First-principles data

- As2O3 (space group R3m): rev-vdW-DF2 volume per atom 18.1 Å3/atom [lab value: As2O3 (P21/c): volume = 15.74 Å³/atom (diffraction)]
- Ag5SbS4Cl2 (space group Amm2): r2SCAN+rVV10 volume per atom 22.5 Å3/atom
- Cs2Cu4ClF11 (space group C2, #5): r²SCAN volume per atom 15.6 Å3/atom
- Mn5Rh7Te2 (space group R-3m, #166): r²SCAN volume per atom 15.1 Å3/atom
- Sc2TaPt5 (space group P4/mmm, #123): GGA-PBE volume per atom 16.6 Å3/atom
- Ba2CuTeO6 (space group C2/m): r2SCAN+rVV10 volume per atom 14.0 Å3/atom [lab value: Ba2CuTeO6 (I4/m): volume = 13.50 Å³/atom (diffraction)]
- KZn4Sb3 (space group P4/mmm, #123): r²SCAN volume per atom 26.4 Å3/atom
- barium calcium tungstate (space group C2/m, #12): GGA-PBE volume per atom 15.2 Å3/atom [lab value: Ba2CaWO6 (I4/m): volume = 14.81 Å³/atom (diffraction)]
- Ba2AuSbO3 (space group I4mm, #107): r2SCAN+rVV10 volume per atom 22.5 Å3/atom
- Mn3Fe3BP2 (space group P-62m, #189): r²SCAN volume per atom 10.9 Å3/atom
- Cs3Co2O5 (space group C2/m, #12): r²SCAN volume per atom 20.2 Å3/atom
- Hf5Nb3Te4 (space group P4mm, #99): r2SCAN+rVV10 volume per atom 23.4 Å3/atom
- KClF2 (space group I4/mcm, #140): r2SCAN+rVV10 volume per atom 18.4 Å3/atom
- La5As3Te (space group P63/mcm, #193): r²SCAN volume per atom 28.9 Å3/atom
- Na2PtTe (space group Cmcm): rev-vdW-DF2 volume per atom 23.8 Å3/atom
- Hf2CCl2 (space group P-3m1, #164): r2SCAN+rVV10 volume per atom 17.7 Å3/atom